wollastonite-1A (calcium metasilicate) / HSE06 / V/N 13.3 A^3/atom [expt.: volume = 12.56 Å³/atom (diffraction)]
Ir<sub>2</sub>Al<sub>3</sub> in I4/mmm, No. 139 / r²SCAN / V/N 13.9 A^3/atom
La<sub>4</sub>Ge<sub>3</sub> in I-43d, No. 220 / r²SCAN / V/N 29.6 A^3/atom
La<sub>2</sub>SnAs in Cmcm, No. 63 / r2SCAN+rVV10 / V/N 30.8 A^3/atom
GdIBr<sub>2</sub> in C2/m, No. 12 / r2SCAN+rVV10 / V/N 38.3 A^3/atom
BiScSe<sub>3</sub> in Pnma, No. 62 / r²SCAN / V/N 27.2 A^3/atom
Li<sub>4</sub>Sc<sub>2</sub>O<sub>5</sub> in Cmmm, No. 65 / r²SCAN / V/N 10.2 A^3/atom
Zr<sub>5</sub>GaSn<sub>3</sub> in P6<sub>3</sub>/mcm, No. 193 / PBEsol / V/N 20.8 A^3/atom [expt.: volume = 21.21 Å³/atom (diffraction)]
RbTmBr4 in C2/c / r2SCAN+rVV10 / V/N 36.1 A^3/atom
Ca16PtSi7O32 in Cm / r²SCAN / V/N 13.9 A^3/atom
Ca<sub>2</sub>Ni<sub>12</sub>P<sub>7</sub> in P-6, No. 174 / r²SCAN / V/N 12.2 A^3/atom
BaPbO3 in Pnma / r2SCAN+rVV10 / V/N 17.2 A^3/atom [expt.: BaPbO3 (C2/m): volume = 15.47 Å³/atom (diffraction)]
Ca4Sb2O9 in P-3c1 / r²SCAN / V/N 13.6 A^3/atom
Hg2CdTe3 in Cc / r2SCANh / V/N 35.1 A^3/atom
Y<sub>13</sub>Mg<sub>2</sub> in C2/m, No. 12 / r²SCAN / V/N 32.1 A^3/atom
YHf4N5 in I4/m / r²SCAN / V/N 12.1 A^3/atom
LaFeB in P4/nmm, No. 129 / r²SCAN / V/N 18.6 A^3/atom
ZnInON in P3m1, No. 156 / r2SCAN+rVV10 / V/N 13.8 A^3/atom
LiPt2 in Fd-3m, no spin / r²SCAN / V/N 16.7 A^3/atom [expt.: LiPt2 (Fd-3m): volume = 18.29 Å³/atom (diffraction)]
CaCu<sub>2</sub>Zn<sub>9</sub> in I4<sub>1</sub>/amd, No. 141 / r²SCAN / V/N 15.0 A^3/atom
Cd<sub>3</sub>(BO<sub>3</sub>)(PO<sub>4</sub>) in Pna2<sub>1</sub>, No. 33 / r²SCAN / V/N 12.5 A^3/atom
MgInGaTe<sub>4</sub> in I-4, No. 82 / r²SCAN / V/N 34.2 A^3/atom
TiCu<sub>3</sub>Al<sub>2</sub> in P-3m1, No. 164 / r²SCAN / V/N 13.4 A^3/atom
Al<sub>4</sub>SbAs<sub>3</sub> in P-43m, No. 215 / r2SCAN+rVV10 / V/N 24.3 A^3/atom